DFT results

* fcc Ca [Fm-3m]: LDA electronic density of states near the Fermi level (within about 0.2 eV) 1.287 states/eV per atom
* AsLi2NbO6 [R3]: PBE (remark: without LO-TO splitting) top zone-centre optical mode 725 cm-1
* BiLiO2 [P4mm], +1.5% biaxial strain in the (100) plane: r²SCAN+D4 (remark: doubtful: the cell's symmetry or starting geometry may have kept it from a lower structure) E(ε) − E(0) -0.032 meV atom⁻¹, mean in-plane normal stress in the tension-positive convention 0.177 GPa
* C2GeTi3 MAX phase, -0.75% biaxial strain in the (0001) plane: PBE electronic density of states near the Fermi level (within about 0.4 eV) 0.304 states/eV per atom
* Si2SrZr [Amm2], -0.5% biaxial strain in the (001) plane: PBEsol d_max from Zr to its first coordination shell 2.805 angstrom, strain component in the direction normal to (001) 0.769 %
* Cd2SeTe [P-6m2]: r2SCAN electronic density of states near the Fermi level (within about 0.2 eV) 0.091 states/eV per atom
* S2SeTe3Zn6 [Cm]: PBE0@PBE calculated direct gap Eg,dir 2.782 eV
* AlO6ScY2 [P4/mmm]: PBE volume 12 Å³ per atom
* Mn2O8SSe [Amm2], spins ferromagnetic: PBEsol+U volume 13 Å³ per atom
* Ge3Sn5 [P-43m]: MACE-MPA-0 (machine-learned potential) volume 30 Å³ per atom
* SeTeW [P-3m1], +2% biaxial strain in the (0001) plane: HSE06@PBE calculated band gap 1.0 eV
* CrNiSe2 [P-3m1]: PBEsol magnetization M 0.6 μB per atom
* CdTi [P4/nmm]: r2SCAN unit-cell parameter a 2.892 angstrom, lattice parameter c 8.972 angstrom, volumetric mass density 7.096 g/cm^3, nearest-neighbor distance averaged over all atoms 2.863 angstrom, shortest interatomic distance involving Cd 2.892 angstrom [experimental value: a = 2.904, c = 8.954 Å (X-ray powder photographs)]
* As2Sb2SeTe5 [Pm]: LDA (remark: doubtful: the gap is so narrow that the bands may be crossed or inverted) calculated direct gap Eg,dir 0.229 eV
* MnNi [P4/mmm], +1.5% uniaxial strain along [001]: PBE (remark: doubtful) electronic density of states near the Fermi level (within about 0.4 eV) 0.943 states/eV per atom
* Fe6Si6Ta [Cmmm]: PET-OMat-S (machine-learned potential) volume 12 Å³ per atom